- yttrium zirconate (Y$_2$Zr$_2$O$_7$) in Fd$\bar{3}$m, ε$_{biax}$ = -1.6% in the (001) plane: PBEsol computed band gap E$_g$ 2.62 eV
- CdPbS$_2$ (cadmium lead sulfide) in P3m1, cell parameters taken from CdHgS$_2$: PBE computed band gap E$_g$ 0.49 eV
- alpha-silicon nitride: HSE06@PBE computed band gap E$_g$ 6.19 eV [experiment: optical gap = 5.6 eV (powder, diffuse reflectance edge)]
- ordered Cd$_{0.5}$Zn$_{0.5}$S$_{0.5}$Se$_{0.5}$ in P3m1: PBE computed band gap E$_g$ 1.08 eV [experiment: Cd0.5Zn0.5S0.5Se0.5 (wurtzite, P63mc): band gap = 2.45 eV (film, 300 K, optical transmission)]
- N8 Si5 Zr1 in I$\bar{4}$: HSE06@PBE computed band gap E$_g$ 4.80 eV
- Rh$_2$Cu intermetallic in I4/mcm: WC computed band gap E$_g$ 0.00 eV
- PbCdTe2 in Pmn21: HSE06@PBE computed band gap E$_g$ 1.14 eV
- TiCoAgAl in P4mm, -2.4% biaxial strain in the (001) plane: PBE computed band gap E$_g$ 0.00 eV